Task: estimate the PET-MAD-S 1.6 (machine-learned potential) result for CsInCl2 (R-3m).
Answer: bulk modulus 17 GPa

Q: What does MACE-MPA-0 (machine-learned potential) give for Sr8Co3Ru (Pm-3m)?
A: The bulk modulus is 17 GPa.

Task: estimate the PBEsol result for LiAgCaPbBr6 (R3).
Answer: bulk modulus 27 GPa

Task: estimate the PBEsol result for SrMg2SbBi (P3m1).
Answer: bulk modulus 38 GPa

Task: estimate the HSE06 result for Ag2MnZrSe4 (Fmm2).
Answer: bulk modulus 47 GPa

Task: estimate the PBEsol result for W4Al3 (I4/mmm).
Answer: bulk modulus 213 GPa

Task: estimate the PET-MAD-S 1.6 (machine-learned potential) result for ordered HgSe0.4Te0.6 (R3m).
Answer: bulk modulus 41 GPa

Q: What does MACE-MPA-0 (machine-learned potential) give for BaAg4Sb2 (R-3m)?
A: The bulk modulus is 46 GPa.

Task: estimate the PBEsol result for TiAg2Ga (P63/mmc).
Answer: bulk modulus 123 GPa

Q: What does PBEsol give for B1 MgSe?
A: The bulk modulus is 65 GPa.
Experimentally, MgSe (Fm-3m) has a bulk modulus of 62.8 GPa (powder, energy-dispersive X-ray diffraction under pressure).

Task: estimate the PBEsol result for MnPdPt2O6 (Cmmm) (remark: not the ground state).
Answer: bulk modulus 213 GPa

Q: What does PBEsol give for InAuAs2 (P2/m)?
A: The bulk modulus is 60 GPa.

Q: What does PBEsol give for Ba6SnGeO2 (Fm-3m)?
A: The bulk modulus is 42 GPa.

Q: What does LDA give for Na8SeO3 (Pm-3m)?
A: The bulk modulus is 45 GPa.

Task: estimate the PBEsol+D3 result for LiCa2AsO (P4/mmm).
Answer: bulk modulus 70 GPa

Task: estimate the PBEsol result for BiSbO4 (P1).
Answer: bulk modulus 82 GPa